When Ti2Mo2C3 (titanium molybdenum carbide) (space group P-1) is calculated with DFT-PBEsol, the N(E) within ~0.4 eV of EF is 0.446 states/eV per atom.

We ran TM on a neutral tantalum self-interstitial in Se5TaTeZr2 (space group P1) (36-atom host supercell) and found that its N(E) within ~0.4 eV of EF is 0.436 states/eV per atom.

We ran rigid-ion Morse (force field) on ScAlO3 (scandium aluminum oxide) (space group P2_1/m) and found that its bulk modulus is 165 GPa. Experiment gives ScAlO3 (Pnma) a bulk modulus of 218 GPa (isothermal equation of state from diffraction to 5.2 GPa).

We ran HSE12 on the C2CsN5(001) surface (space group C2/c) (film 6.0 angstroms in thickness) and found that its ionization energy is 7.57 eV.

When the AsIn4P3(11-20) surface (space group P3m1) (film 8.4 angstroms in thickness) is calculated with SOGGA, the calculated energy band gap is 1.37 eV.

We ran DFT-r2SCAN on a substitutional niobium impurity at the tungsten site in W-Ag compound W3Ag (space group Pm-3m) (1 out of 24) and found that its length of lattice vector a is 3.995 Å, its average distance from the impurity site to the 12 nearest atoms is 2.852 Å and its per-atom volume change ΔV/V0 is 0.455 %.

We ran BLYP on the Ba-Ir-Al-Ga compound Ba4Ir2AlGa (space group Pm) and found that its N(E) within ~0.4 eV of EF is 0.841 states/eV per atom.

When a substitutional titanium impurity at the vanadium site in kagome-staircase Ni3O8V2 (1 out of 4) is calculated with DFT-r2SCAN, the calculated maximum gap around the Fermi energy is 1.162 eV and the calculated occupied-unoccupied gap is 0.000 eV. Measurements on undoped Ni3O8V2 (Kagome staircase, commensurate antiferromagnetic state, Cmce) find a band gap of 2.35 eV (single crystal, 1.6 K, optical absorption).

We ran MACE-MPA-0 (machine-learned potential) on a substitutional lithium impurity at the niobium site in Mg3Nb6O11 (magnesium niobium oxide) (space group P-3m1) (1 out of 12) and found that its substitution energy is 0.13 eV.

When a neutral C interstitial in Nb4AuZnC2 (space group P-6m2) (32-atom cell) is calculated with DFT-HSE06, the N(E) within ~0.4 eV of EF is 0.340 states/eV per atom.

We ran DFT-r2SCAN on a substitutional silicon impurity at the carbon site (site 2 of 2) in C2N3Nb4W (space group P3m1) (Si doping level: 25%) and found that its N(E) within ~0.4 eV of EF is 0.318 states/eV per atom.

We ran DFT-r2SCAN on Cd substituting for Sn in La3Y2Sn3 (space group P63/mcm) (1 in 12) and found that its substitution energy is 1.76 eV.